CuTaO3 in #12 by Slack's formula on r²SCAN+U's elastic constants => lattice thermal conductivity at 300 K by Slack's formula 1.3 W/(m K)
Ca2BiVO6 in #36 by DFT-r2SCAN => density 4.93 g/cm³, energy above competing phases -40 meV/atom, cohesive energy 5.52 eV/atom
CdAsP in #24 by r²SCAN+rVV10 => volume 23.4 Å³/atom
Mg5SeS4 in I4/mmm by AMSET without the carriers' screening of phonons (r²SCAN's bands fitted to HSE06's, with spin-orbit coupling) => mobility of electrons at 900 K by AMSET 12 cm²/(V s), peak power factor with electrons at 900 K by AMSET 7.8 μW/(cm K²), Seebeck coefficient with 10¹⁹ electrons per cm³ at 900 K by AMSET -381 μV/K, peak figure of merit with electrons at 900 K for an assumed lattice 0.45, mobility of electrons at 900 K by AMSET along the second-best axis 13 cm²/(V s), rate at which polar phonons scatter electrons in the pure crystal at 900 K 385.0 per ps
La2BeO4 in #62, temperature: 300, grain: 20, mass of: La, mass: 88.9 by Boltzmann equation in the hybrid HSE06, with La's mass set to 88.9 => share of the lattice thermal conductivity that is tunnelling between modes at 300 K by the Boltzmann equation in HSE06, with one element's mass changed 11.00 %, share of the heat-carrying phonons' scattering that is by four-phonon collisions at 300 K by the Boltzmann equation in HSE06, with one element's mass changed 7.0 %, free path beyond which half of the heat is carried at 300 K by the Boltzmann equation in HSE06, with one element's mass changed 30.6 nm, lattice thermal conductivity along a at 300 K by the Boltzmann equation in HSE06, with one element's mass changed 3.20 W/(m K), lattice thermal conductivity along b at 300 K by the Boltzmann equation in HSE06, with one element's mass changed 6.03 W/(m K), lattice thermal conductivity along c at 300 K by the Boltzmann equation in HSE06, with one element's mass changed 3.27 W/(m K)
calcite-type iron borate by HSE06 with independent particles => Abbe number on HSE06's bands 17.8, electronic permittivity by independent particles on HSE06's bands 3.95, absorption coefficient at 193 nm on HSE06's bands 36.91 per μm
Y3RuAl3Si2 in P-62m, (11-20) surface by DFT-r2SCAN => surface energy 1.45 J/m2
Sc5Sb4S in I4/mmm, temperature: 300 by self-consistent phonons (a learned potential corrected by r²SCAN, on DFT's structure as the potential relaxed it when warm) => lowest static frequency in the superlattice at 300 K by SCPH in a potential corrected to r2SCAN 14 cm⁻¹, static frequency of the softest mode that doubles the cell at 300 K by SCPH in a potential corrected to r2SCAN 27 cm⁻¹, static frequency of the lowest optical mode at Γ at 300 K by SCPH in a potential corrected to r2SCAN 47 cm⁻¹, anharmonicity σ, with zero-point motion, at 300 K by SCPH in a potential corrected to r2SCAN 0.24, volume at 300 K by SCPH in a potential corrected to r2SCAN 24.30 Å³ per atom, vibrational free energy at 300 K by SCPH in a potential corrected to r2SCAN -28.0 meV per atom
La3IrSn in Pnma by r²SCAN, for the best-conducting or the mean polarisation (remark: above a zero of ε1 at 0.90 eV that is too damped to count) => energy of the lowest plasmon for the best-conducting or the mean polarisation 11.63 eV
Ba3BiN in #194 by DFT-HSE06 => theoretical least direct gap 1.45 eV
orthorhombic zirconium(IV) nitride by DD-r²SCANH with spin-orbit coupling => theoretical band gap 2.03 eV; vs lab value: band gap = 1.8 eV (optical absorption)
MnAs2O6 in #162 by DFT-HSE06 => theoretical band gap 3.65 eV
LiGaGeO4(110) surface in #74 by DFT-r2SCAN (remark: may be polar) => surface energy 1.35 J/m2
olivine-type Ca2SnS4 by DFT-HSE06 => formation energy -1.53 eV/atom
Nb2CrB2 in #127 by DFT-r2SCAN => formation energy -0.66 eV/atom
K2GeSi6O15 in #2, temperature: 300 by DFT-r2SCAN => lattice thermal conductivity in its best direction at 300 K by the Boltzmann equation in r2SCAN 2.56 W/(m K), mean lattice thermal conductivity with one isotope of each element at 300 K by the Boltzmann equation in r2SCAN 2.21 W/(m K), share of the heat-carrying phonons' scattering that is by four-phonon collisions at 300 K by the Boltzmann equation in r2SCAN 17.0 %, free path beyond which half of the heat is carried at 300 K by the Boltzmann equation in r2SCAN 2.5 nm, lattice thermal conductivity along a at 300 K by the Boltzmann equation in r2SCAN 2.51 W/(m K), lattice thermal conductivity along b at 300 K by the Boltzmann equation in r2SCAN 2.06 W/(m K)
perovskite barium zirconium sulfide by DFT-HSE06 => theoretical least direct gap 1.80 eV, theoretical band gap with spin-orbit coupling 1.75 eV; vs lab value: band gap = 1.81 eV (distorted perovskite, ceramic, 300 K, photoluminescence)
AgBSeS in Cc by DFT-HSE06 => theoretical band gap 2.67 eV
barium zirconium borate (BaZr(BO3)2) in #167 by DFT-HSE06 => net magnetic moment 0.00 μB/atom
ordered BeGeAs0.5P1.5 in #5 by Boltzmann equation in r²SCAN => share of the lattice thermal conductivity that is tunnelling between modes at 300 K by the Boltzmann equation in r2SCAN 0.10 %, ratio of the best direction's lattice thermal conductivity to the worst's at 300 K by the Boltzmann equation in r2SCAN 1.09, lattice thermal conductivity in its worst direction at 300 K by the Boltzmann equation in r2SCAN 49.62 W/(m K), mean width of the phonons, as a share of their frequency, at 300 K by the Boltzmann equation in r2SCAN 0.26 %, mean lattice thermal conductivity at 300 K by the Boltzmann equation in r2SCAN 51.51 W/(m K)
CsAgCl4 in #15 by r²SCAN+rVV10 => density 3.62 g/cm³, energy above competing phases 55 meV/atom, cohesive energy 2.69 eV/atom
ordered Cs0.6Na0.4Cl in #71 by a photodiode's simulation (drift-diffusion, with HSE06's gap and AMSET on r²SCAN's bands) (remark: for evenly absorbed light, since the calculation absorbs none) => saturation current density 47.5 A/cm²
ZnFeO4 in P2/c by DFT-HSE06 => theoretical band gap 1.18 eV
Ti2Co3Sn2 in #160 by DFT-r2SCAN (remark: the magnetic order is undecided) => net magnetic moment 0.00 μB/atom
Tl2PbZrSe4(221) surface in #15 by r²SCAN+rVV10 => surface energy 0.38 J/m2
Hf4IrAg in P4/mmm by DFT-r2SCAN => formation energy -0.42 eV/atom
Cs2ScInF6 in Fm-3m by DFT-HSE06 => theoretical least direct gap 5.22 eV, theoretical band gap with spin-orbit coupling 4.92 eV
magnesiochromite (magnesium chromite) by Boltzmann equation in r²SCAN+U (remark: without scattering by spins) => ratio of the best direction's lattice thermal conductivity to the worst's at 300 K by the Boltzmann equation in r2SCAN+U 1.00, lattice thermal conductivity in its worst direction at 300 K by the Boltzmann equation in r2SCAN+U 58.84 W/(m K), mean lattice thermal conductivity at 300 K by the Boltzmann equation in r2SCAN+U 58.84 W/(m K)
ScSbTe3(11-20) surface in #160 by r²SCAN+rVV10 => surface energy 0.64 J/m2
tetragonal zinc fluoride by DFT-r2SCAN => density 4.96 g/cm³, energy above competing phases -2559 meV/atom, cohesive energy 3.67 eV/atom; vs lab value: density = 4.84 g/cm³ (tetragonal), cohesive energy = 244.8 kcal/mol (298 K, atomization enthalpy)
La3ZnO6 in Cmc21 by DFT-r2SCAN => bulk modulus 110 GPa
K2SiAs2 in #72 by HSE06 with spin-orbit coupling => excess of the least direct gap over the band gap by HSE06 with spin-orbit coupling 0.36 eV, narrowing of HSE06's band gap by spin-orbit coupling 0.00 eV